Simulation summary

Task: estimate the GGA-PBE result for Sc3SnB5 (space group P-6m2).
Answer: shear modulus 113 GPa and Young's modulus 267 GPa

Q: What does r2SCAN meta-GGA give for cubic C$_{3}$N$_{4}$ (no spin)?
A: The shear modulus is 402 GPa and the Young's modulus is 934 GPa.

Q: What does r2SCAN meta-GGA give for Li$_{3}$CaF$_{5}$ (space group Cmcm)?
A: The shear modulus is 42 GPa and the Young's modulus is 106 GPa.

Q: What does r²SCAN+U give for Ni$_{3}$TeO$_{6}$ (space group R3)?
A: The shear modulus is 86 GPa and the Young's modulus is 224 GPa.

Q: What does r²SCAN+rVV10 give for Tl3SbTe4 (space group I-43m)?
A: The shear modulus is 4 GPa and the Young's modulus is 11 GPa.

Q: What does GGA-PBE give for Na$_{2}$BrCl (space group R$\bar{3}$m)?
A: The shear modulus is 12.6 GPa and the Young's modulus is 32 GPa.

Q: What does r²SCAN+rVV10 give for TlRh$_{2}$SbO$_{6}$ (space group P6$_{3}$/m)?
A: The shear modulus is 31 GPa and the Young's modulus is 80 GPa.

Q: What does r2SCAN meta-GGA give for NaCrTiO4 (space group P2/m)?
A: The shear modulus is 55 GPa and the Young's modulus is 137 GPa.

Task: estimate the GGA-PBE result for Lu$_{2}$Pd$_{4}$ZnSn (space group I4$_{1}$/amd).
Answer: shear modulus 21.7 GPa and Young's modulus 61 GPa

Task: estimate the r2SCAN meta-GGA result for BaAl$_{2}$Si$_{2}$ (space group I4/mmm).
Answer: shear modulus 25 GPa and Young's modulus 63 GPa

Task: estimate the r2SCAN meta-GGA result for HfCrB$_{4}$ (space group Cmmm).
Answer: shear modulus 224 GPa and Young's modulus 521 GPa

Q: What does r2SCAN meta-GGA give for MgVB4 (space group Pmmm) (no spin)?
A: The shear modulus is 218 GPa and the Young's modulus is 491 GPa.

Q: What does r2SCAN meta-GGA give for BaIr$_{2}$Al$_{2}$ (space group I4/mmm)?
A: The shear modulus is 48 GPa and the Young's modulus is 118 GPa.

Q: What does r2SCAN meta-GGA give for TaVBe$_{4}$ (space group P$\bar{6}$m2)?
A: The shear modulus is 135 GPa and the Young's modulus is 318 GPa.

Q: What does r2SCAN meta-GGA give for Ni$_{2}$ZnSe (space group I4/mmm)?
A: The shear modulus is 21 GPa and the Young's modulus is 59 GPa.

Q: What does r2SCAN meta-GGA give for Ni$_{3}$HgSnS$_{2}$ (space group R$\bar{3}$m)?
A: The shear modulus is 37 GPa and the Young's modulus is 98 GPa.

Q: What does GGA-PBE give for Zr$_{3}$Mo$_{2}$Si$_{3}$ (space group P6$_{3}$/mcm) (no spin)?
A: The shear modulus is 81 GPa and the Young's modulus is 208 GPa.

Q: What does r2SCAN meta-GGA give for NaCl?
A: The shear modulus is 17 GPa and the Young's modulus is 43 GPa.
Experiment gives it a shear modulus of 14.69 GPa (rock salt, 297 K, Hill average from single-crystal constants, resonance) and a Young's modulus of 39 GPa.

Q: What does r²SCAN+rVV10 give for NeTl$_{2}$Ca$_{3}$O$_{4}$ (space group R$\bar{3}$m)?
A: The shear modulus is 18 GPa and the Young's modulus is 46 GPa.

Task: estimate the r²SCAN+rVV10 result for beta-Ga$_{2}$Se$_{3}$.
Answer: shear modulus 25 GPa and Young's modulus 61 GPa
When Ga2Se3 (F-43m) is measured, the Young's modulus is 60.5 GPa (Berkovich nanoindentation).

Q: What does r²SCAN+rVV10 give for Li$_{3}$TeS$_{3}$Cl (space group R3m)?
A: The shear modulus is 7 GPa and the Young's modulus is 20 GPa.

Q: What does r2SCAN meta-GGA give for Ag$_{2}$ZnSiO$_{4}$ (space group Pc)?
A: The shear modulus is 18 GPa and the Young's modulus is 52 GPa.

Task: estimate the r²SCAN+rVV10 result for Cs$_{2}$AgTaS$_{4}$ (space group Fddd).
Answer: shear modulus 8 GPa and Young's modulus 20 GPa

Q: What does r2SCAN meta-GGA give for Ti$_{2}$TaN$_{3}$ (space group Immm)?
A: The shear modulus is 184.4 GPa and the Young's modulus is 462 GPa.